| compound | symmetry | case | experiment | method | remark | result |
|---|---|---|---|---|---|---|
| Ir4PdPtNi2Si8 | Cm | - | - | GGA-PBE | - | mean distance from Pt to its 10 nearest neighbours 2.648 Å; mean distance from Pd to its 10 nearest neighbours 2.645 Å |
| α-GeTe | R3m | (11-20) face, slab thickness = 12.5 Å | - | GGA-PBEsol | - | mean distance to the nearest neighbour 2.789 Å; distance between the film's outermost nuclei 10.61 Å; shortest distance between two atoms 2.779 Å |
| monoclinic Ga2S3 | Cc | (010) surface, 6.6 Å film | bulk Ga2S3 (Cc): band gap = 3.2 eV | HSE06@PBE | - | theoretical smallest direct gap 3.057 eV |
| MoNiSi | F-43m | Ni-site Pd (Pd_Ni), 1 out of 8 | - | PET-OMat-S (machine-learned potential) | - | substitution energy 0.42 eV |
| LaPd2Sb2 | P4/nmm | (100) surface, 7.1 Å film | - | r2SCAN+rVV10 | - | work function 4.22 eV |
| Zn5HgS6 | Pm | - | - | Stillinger-Weber (force field) | - | shear modulus (Hill average) 25.86 GPa; Young's modulus (Hill average) 70.28 GPa; highest zone-centre vibration of the computed cell 466.3 cm⁻¹; Poisson's ratio (Hill average) 0.359; longitudinal speed of sound in a polycrystal 4.940 km/s; transverse speed of sound in a polycrystal 2.317 km/s |
| NbW | Cmmm | (010) face, slab thickness = 11.3 Å | - | r2SCAN+SOC | - | theoretical band gap 0.00 eV |
| ordered Cd0.8Zn0.2S0.6Se0.4 | Imm2 | (100) face, slab thickness = 4.1 Å | - | optB86b-vdW | - | electron affinity 3.94 eV |
| ordered CuTe0.5Se0.5 | P-6m2 | - | - | r2SCAN+SOC | doubtful: it includes the strain energy of another functional's geometry | formation energy -0.02 eV per atom |
| Ir4ZnAlB4 | C2/m | (110) face, slab thickness = 5.7 Å | - | GGA-PBEsol | - | density of states within about 0.2 eV of the Fermi level 0.609 states/eV per atom |
| ScInAlN3 | P2_1/m | - | - | MACE-MPA-0+D3(BJ) (machine-learned potential) | - | elastic Debye temperature 690.0 K |
| ordered Mg0.5Zn0.5O | P3m1 | - | Mg0.5Zn0.5O (alloy, P63mc): band gap = 4.5 eV (film) | GGA-PBEsol | - | theoretical smallest direct gap 1.563 eV |
| Ti3S5Se | - | neutral S vacancy (site 2 of 5) in a sheet, 27-atom cell | - | RPBE | doubtful | work function 5.27 eV |
| Hf2TiNbN4 | Pmn21 | Na substituting for Hf (site 2 of 2), 12.5% Na | - | GGA-PBE | - | lattice constant a 3.066 Å; lattice constant b 10.76 Å; lattice constant c 5.311 Å; mean distance from the doped site to its 6 nearest neighbours 2.304 Å; change in volume per atom -0.157 % |
| BeF2 | P6_222 | Be-site Ga (Ga_Be), 1 out of 9 | - | HSE06@PBE | - | theoretical widest gap near the Fermi level 5.259 eV; theoretical gap between filled and empty levels 1.933 eV; net spin moment of the cell 1 μB; largest spin moment on one atom 0.361 μB |
| HgZnS2 | P63mc | (10-10) surface, 10.2 Å film | - | HSE | - | ionization energy 6.04 eV |
| YCo2Au2As2 | Pm | - | - | GGA-PBEsol | - | mean distance from Y to its 14 nearest neighbours 3.079 Å |
| Ba3GeO5 | I4/mcm | - | - | LDA | doubtful: it includes the strain energy of another functional's geometry | formation energy -2.80 eV per atom |
| fcc Ir | - | - | - | LDA | - | density of states within about 0.4 eV of the Fermi level 0.945 states/eV per atom |
| Sc4InAlGa2N8 | P2/m | - | - | r²SCAN | - | hole mass (harmonic mean over directions) 0.332 m_e |
| rock-salt KCl | Fm-3m | (001) face, slab thickness = 6.2 Å | surface energy = 0.11 J/m² (single crystal, (001) face, 298 K, in air, cleavage) | GGA-PBEsol | - | surface energy 0.13 J/m² |
| Fe2B | I4/mcm | (101) surface, 7.9 Å film | - | LDA | - | mean distance to the nearest neighbour 2.045 Å; distance between the film's outermost nuclei 6.702 Å; shortest distance between two atoms 1.981 Å |
| WC-type NbN | P-6m2 | (11-20) face, slab thickness = 5.9 Å | NbN (phase not stated): work function = 3.92 eV | GGA-PBE | - | work function 4.01 eV |
| LiGaSi | F-43m | - | - | r²SCAN | doubtful: differences from other cells or methods may come from unequal k-meshes, smearings or other settings | shear modulus (Hill average) 52.55 GPa; Young's modulus (Hill average) 124.3 GPa; elastic constant C11 120.9 GPa; elastic constant C12 37.46 GPa; elastic constant C44 61.33 GPa |
| zinc-blende AlP | F-43m | - | Debye temperature = 687 K (300 K) | GGA-PBEsol | - | Poisson's ratio (Hill average) 0.276; longitudinal speed of sound in a polycrystal 7.939 km/s; transverse speed of sound in a polycrystal 4.416 km/s; elastic Debye temperature 535.2 K |
| CrB-type CaSi | - | - | formation enthalpy = -99.21 kJ/mol, or -0.5141 eV/atom (powder, 298 K, Knudsen effusion mass spectrometry and microbalance) | GGA-PBE | - | formation energy -0.54 eV per atom |
| Sb2S3 | C2/m | - | Sb2S3 (Pnma): smallest direct gap = 1.72 eV (single crystal, direct, optical absorption) | HSE06@PBE | - | theoretical smallest direct gap 1.581 eV |
| ordered Mg0.4Hg0.2Zn0.4Te | R3m | - | - | PET-OMat-S (machine-learned potential) | - | volume 33.0 Å³ per atom |
| InAlO3 | R3c | - | - | GGA-PBEsol | - | volume 10.2 Å³ per atom |
| Sc2Se3 | Pnma | (010) face, slab thickness = 3.8 Å | bulk Sc2Se3 (Fddd): band gap = 2.13 eV | HSE | - | theoretical band gap 3.15 eV |
| TiSi | Cmmm | (100) face, slab thickness = 10.9 Å | - | r²SCAN | doubtful: it includes the strain energy of another functional's geometry | surface energy 1.68 J/m² |
| In2SbBi | P4mm | Sb-site Sn (Sn_Sb), 25% Sn substitution | - | GGA-PBE | - | lattice constant a 4.916 Å; lattice constant c 4.942 Å; mean distance from the doped site to its 4 nearest neighbours 3.222 Å; change in volume per atom -0.875 % |